First-principles data

Crystal & Space group & System & Functional & Remark & Result & observed \\
\hline
ZnCd$_2$Te$_3$ & P3m1, no. 156 & (0001) plane strained biaxially by -1.2% & bond-order (force field) & - & V/N 31.3 A^3/atom & - \\
ZnS & P6$_3$mc, no. 186 & +1.6% biaxial strain in (11$\bar{2}$0), no Poisson relaxation & GLLB-SC & - & electron effective mass 0.20 m_e & unstrained ZnS (F-43m): electron mass 0.2 m_e (infrared cyclotron resonance in pulsed fields) \\
MnLaSi & P4/nmm, no. 129 & spin polarisation off & PBE & - & mean density of states in a window of roughly ±0.4 eV centred on E$_F$ 1.299 states/eV per atom & - \\
ZnMnSe2 & R3m & on the lattice of CdMnSe2 & PBE & - & average nearest-neighbor distance 2.593 angstrom; average Zn-site bond length (4 nearest neighbors) 2.602 angstrom & - \\
SnCdO$_2$ & P4mm, no. 99 & - & LDA (VWN) & doubtful & harmonic average of the effective mass of holes over crystal directions 0.757 m_e & - \\
Mo3ReS5Se3 & Cm & -1.2% biaxial strain in the (100) plane & PBE+D3(BJ) & - & mean density of states in a window of roughly ±0.4 eV centred on E$_F$ 0.238 states/eV per atom; strain energy E$_s$ 3.767 meV per atom; mean in-plane stress σ$_∥$ (positive = tensile) -2.711 GPa & - \\
GaS & - & 2D form & RPBE+D3+SOC & - & electron affinity (EA) 3.58 eV & - \\
AlGaSb$_2$ & R3m, no. 160 & - & PBE & - & polycrystalline shear modulus in the Voigt-Reuss-Hill approximation 28.85 GPa; E$_{VRH}$ 71.81 GPa; C11 90.07 GPa; C12 27.81 GPa; C13 22.65 GPa & - \\
MoSSe & P-3m1 & +4.5% uniaxial strain along [0001], other dimensions held & GW (G₀W₀@LDA) & doubtful & calculated band-gap energy 0.50 eV & MoSSe (P3m1): optical gap 1.68 eV (film, 1 layer, photoluminescence) \\
Ti$_3$NbO$_8$ & C2/m, no. 12 & +1.2% uniaxial deformation along [100] & revPBE & - & calculated band-gap energy 0.00 eV & - \\
Si$_2$GeO$_6$ & C222, no. 21 & +2% [100] uniaxial strain, lateral dimensions fixed & PBEsol & - & average nearest-neighbor distance 1.638 angstrom; minimum first-shell coordination distance d$_{min}$ of Si 1.626 angstrom; longest Si bond length in the first coordination shell 1.626 angstrom & - \\
alpha-quartz SiO2 & P3221 & -3% biaxial strain in the (0001) plane & Tersoff (force field) & - & strain energy E$_s$ 8.274 meV per atom; mean in-plane stress σ$_∥$ (positive = tensile) -3.232 GPa & - \\
ZnGeN$_2$ & R3m, no. 160 & - & PBEsol & without LO-TO splitting & highest phonon wavenumber at q = 0 (without LO–TO splitting) 767 cm^-1 & ZnGeN2 (Pna21): highest zone-centre phonon 785.9 cm⁻¹ (single crystal, polarized micro-Raman) \\
ZrGeSiO$_6$ & P2, no. 3 & pressure: 5 GPa & PBEsol & - & electron effective mass 0.66 m_e & - \\
In3PAsSb & Cm & +2.25% biaxial strain in the (001) plane & r2SCAN+D3(BJ) & - & V/N 29.8 A^3/atom & - \\
Ga2TeSe & - & sheet & PBE & doubtful & electron affinity (EA) 3.97 eV & - \\